DFT results

Sn<sub>2</sub>S<sub>2</sub>SeTe (P3m1, no. 156) by PBE+D3(BJ) → D(E) averaged from about 0.2 eV below to about 0.2 eV above E<sub>F</sub> 0.498 states/eV per atom
Pb<sub>2</sub>SeTe (Imma, no. 74) by PET-MAD-S 1.6 (machine-learned potential) → formation energy per atom -0.58 eV atom⁻¹
Y4Fe9Ge5 (R3m) by GGA-PBE → maximum site-projected spin moment 1.880 μB
Ga<sub>2</sub>Tl<sub>2</sub>Se<sub>3</sub>Te (P3m1, no. 156) by LDA (remark: doubtful: it includes the strain energy of another functional's geometry) → formation energy per atom -0.23 eV atom⁻¹
CdZn3S2Se2 (P3m1), at 2 GPa by Stillinger-Weber (force field) → cell volume per atom 21.8 A^3/atom
Ga<sub>3</sub>N<sub>2</sub>As (I-4m2, no. 119), biaxially strained by -4.5% in the (100) plane by LDA (VWN) → D(E) averaged from about 0.2 eV below to about 0.2 eV above E<sub>F</sub> 0.128 states/eV per atom
In3Ga4AlAs8 (Pm), +1% biaxial strain in the (001) plane by PET-OMat-S (machine-learned potential) → strain energy per atom 1.721 meV atom⁻¹, average in-plane normal stress (+ tensile, − compressive) 1.082 GPa
rock salt YN (Fm-3m, no. 225) by GGA-PBE → cell volume per atom 14.7 A^3/atom; vs expt.: volume 14.65 Å³/atom (diffraction)